1. Th3SbO6 (space group R3m): r²SCAN+rVV10 density 9.10 g/cm³, decomposition energy ΔEd (compound minus competing phases) 84 meV per atom, cohesive energy Ec 7.63 eV/atom
2. Y2ZnFeO6 (space group P21/c), element: Fe: r²SCAN, contact part Fermi contact field at the iron nucleus 14.8 T
3. L12-ordered CoNi3: PBE volume 10.9 Å³ per atom
4. K3CoF6 (space group C2/c): r²SCAN+U ΔE for F2 release 4.64 eV per molecule, relative mass loss Δm/m0 for the first F2 release step 6.5 %
5. Lu7Ni2Te2 (space group Imm2): PBE formation enthalpy -0.64 eV/atom
6. NaLu2HF6 (space group P3): an estimate of Ce³⁺'s light (PBEsol ΔSCF and a learned potential's force constants, scaled to measurement) estimated Ce³⁺ 5d→4f emission energy 3.63 eV
7. AgAsS2 (space group Cc): HSE06 calculated energy gap 1.21 eV [measured: AgAsS2 (phase not stated): band gap 2.08 eV (295 K, indirect, polarization perpendicular to crystal axis, indirect absorption edge)]
8. monoclinic Ba2BiSbO6: PBE formation enthalpy -2.01 eV/atom